DFT results

formula, symmetry, case, functional, remark, result, measured
tetragonal ZrTe (zirconium monotelluride), "I41md, no. 109", -, sX-LDA, -, calculated band gap 0.00 eV, -
orthorhombic InPS4, "I222, no. 23", -, GW (G₀W₀@r2SCAN), -, calculated smallest direct gap 3.927 eV, InPS4 (I-4): band gap = 3.44 eV
cubic HfNH, "F-43m, no. 216", -, HSE, doubtful; without LO-TO splitting, top optical phonon 1201 cm-1, -
monoclinic P (phosphorus), "P2/m, no. 10", -, optB88-vdW, -, volume 20.7 Å³/atom, "P (Cmce): volume = 19.03 Å³/atom (293 K, diffraction)"
tetragonal HfPtPdCu, "I-4m2, no. 119", "+2.4% biaxial strain in the (001) plane, other dimensions held", GGA-PBEsol, -, "density of states within about 0.2 eV of the Fermi level 0.379 states/eV per atom; mean Fermi velocity 5.404 10⁵ m/s; energy relative to the unstrained cell 22.41 meV/atom; mean in-plane stress, positive in tension 9.291 GPa", -
triclinic ZnAs (zinc monoarsenide), "P-1, no. 2", on the lattice of ZnP, r²SCAN, -, density of states within about 0.2 eV of the Fermi level 0.051 states/eV per atom, -
HfNbNi, Ima2, -, GGA-PBEsol, -, lowest optical phonon at the zone centre (negative if imaginary) 101.4 cm⁻¹; electron-phonon coupling constant λ 0.602; electrons' mean free path at 300 K 2.354 nm, -
L21 Co2FeAl, -, -, GGA-PBEsol, -, net moment 1.23 μB/atom, saturation moment per atom = 1.317 μB